First-principles data

r2SCAN predicts that Ge1 P1 Sr1 in P4/nmm (remark: without LO-TO splitting) has a highest optical phonon frequency at Γ of 412 1/cm.
GFN1-xTB (tight binding) predicts that Mo1 S4 Se2 W2 in P-6m2 (remark: doubtful: it relaxed to a cell whose proportions differ from the given one's by over 8%; without LO-TO splitting) has a highest optical phonon frequency at Γ of 445 1/cm.
Experimentally, unstrained Cu2O (cuprite, Pn-3m) has a highest zone-centre phonon of 605 cm⁻¹ (single crystal, infrared reflectance with Kramers-Kronig transformation). HSE06 predicts that cuprite cuprous oxide (+1.5% shear strain between [110] and [001]) (remark: without LO-TO splitting) has a highest optical phonon frequency at Γ of 629 1/cm.
In experiments on unstrained BN (hexagonal, AA' stacking, P63/mmc), the highest zone-centre phonon is 1366 cm⁻¹ (Raman spectroscopy). GFN1-xTB (tight binding) predicts that hexagonal boron nitride (-0.5% uniaxial strain along [11-20]) (remark: without LO-TO splitting) has a highest optical phonon frequency at Γ of 1269 1/cm.
PET-OMat-S (machine-learned potential) predicts that La2 Os1 Pd1 in Amm2 (remark: doubtful: it relaxed to a cell whose proportions differ from the given one's by over 8%; without LO-TO splitting) has a highest optical phonon frequency at Γ of 136 1/cm.
PBEsol gives Al4 As4 Ga2 N1 P1 in Cm (+4.5% shear strain between [001] and [010]) (remark: without LO-TO splitting) a highest optical phonon frequency at Γ of 608 1/cm.
PET-OMat-S (machine-learned potential) predicts that Cu1 Pt1 Sr1 Zn1 in R3m (+2.4% uniaxial strain along [1-100]) (remark: without LO-TO splitting) has a highest optical phonon frequency at Γ of 212 1/cm.
PET-MAD-S 1.6 (machine-learned potential) gives Sn2Pb3Si3 in Cmm2 (remark: without LO-TO splitting) a highest optical phonon frequency at Γ of 394 1/cm.
HSE06 predicts that In1 O2 V1 in R-3m (remark: without LO-TO splitting) has a highest optical phonon frequency at Γ of 618 1/cm.
PBEsol gives alpha-VIr (-2.4% uniaxial strain along [010]) (remark: without LO-TO splitting) a highest optical phonon frequency at Γ of 323 1/cm.
PET-OMat-S (machine-learned potential) predicts that ordered Mg$_{0.75}$Hg$_{0.25}$Te in P-43m (remark: without LO-TO splitting) has a highest optical phonon frequency at Γ of 254 1/cm.
As measured, MgGeO3 (R-3) has a highest zone-centre phonon of 719 cm⁻¹ (powder, 293 K, Raman spectroscopy). r2SCAN predicts that ilmenite-type magnesium metagermanate (remark: without LO-TO splitting) has a highest optical phonon frequency at Γ of 714 1/cm.
When GaP (F-43m) is measured, the highest zone-centre phonon is 364.2 cm⁻¹ (far-infrared ellipsometry). r2SCAN+D4 gives wurtzite GaP in P63mc (remark: without LO-TO splitting) a highest optical phonon frequency at Γ of 381 1/cm.
HSE06+D3 predicts that montroydite (HgO) in Pnma (+1% biaxial strain in the (001) plane) (remark: without LO-TO splitting) has a highest optical phonon frequency at Γ of 624 1/cm.
r2SCAN predicts that N1 P1 Sc2 in P4/mmm (remark: without LO-TO splitting) has a highest optical phonon frequency at Γ of 446 1/cm.
PBEsol predicts that Cs1 Ir1 Se2 in P-3m1 (remark: without LO-TO splitting) has a highest optical phonon frequency at Γ of 215 1/cm.
HSE06 gives As1 Zr2 in I4/mmm (remark: without LO-TO splitting) a highest optical phonon frequency at Γ of 291 1/cm.
r2SCAN gives Al1 B3 P1 Sb3 in R3m (remark: without LO-TO splitting) a highest optical phonon frequency at Γ of 600 1/cm.
r2SCAN predicts that Bi1 Cu1 Na2 in Cmcm (remark: without LO-TO splitting) has a highest optical phonon frequency at Γ of 223 1/cm.
PET-OMAD-S (machine-learned potential) gives Hf1 In3 Pt3 Zr2 in Amm2 (remark: without LO-TO splitting) a highest optical phonon frequency at Γ of 204 1/cm.
PET-MAD-S 1.6+D3(BJ) (machine-learned potential) predicts that F6 Ga1 Rh1 in R-3 (remark: without LO-TO splitting) has a highest optical phonon frequency at Γ of 625 1/cm.
r2SCAN predicts that Cl6 Fr1 Rb1 Ti1 in F-43m (remark: without LO-TO splitting) has a highest optical phonon frequency at Γ of 324 1/cm.
r2SCAN predicts that Hf1 Ru2 Si1 in Fm-3m (remark: without LO-TO splitting) has a highest optical phonon frequency at Γ of 250 1/cm.
r2SCAN gives La3MnSb in P4mm (remark: doubtful; without LO-TO splitting) a highest optical phonon frequency at Γ of 244 1/cm.
PBEsol gives In4PNSb2 in Amm2 (remark: without LO-TO splitting) a highest optical phonon frequency at Γ of 413 1/cm.
HSE06 gives Zr2NiSb in Amm2 (remark: without LO-TO splitting) a highest optical phonon frequency at Γ of 239 1/cm.
PBEsol gives ordered In$_{0.2}$Ga$_{0.8}$P in I-4m2 (remark: without LO-TO splitting) a highest optical phonon frequency at Γ of 374 1/cm.
In the lab, TiO2 (C2/m) shows a highest zone-centre phonon of 857 cm⁻¹ (nanostructure, Raman spectroscopy). PBEsol gives titanium dioxide(B) in C2/m (+0.5% uniaxial strain along [001]) (remark: without LO-TO splitting) a highest optical phonon frequency at Γ of 832 1/cm.
PET-OMAD-S+D3(BJ) (machine-learned potential) gives thionyl fluoride in Pca2$_{1}$ (remark: without LO-TO splitting) a highest optical phonon frequency at Γ of 1247 1/cm.
HSE06 predicts that C15 LaRh2 in Fd-3m (remark: without LO-TO splitting) has a highest optical phonon frequency at Γ of 237 1/cm.
HSE06 predicts that Ag1 Pd6 Pt1 in Fm-3m (remark: without LO-TO splitting) has a highest optical phonon frequency at Γ of 228 1/cm.
r2SCAN gives Pt1 Rh1 Sc2 in P4/mmm (remark: without LO-TO splitting) a highest optical phonon frequency at Γ of 311 1/cm.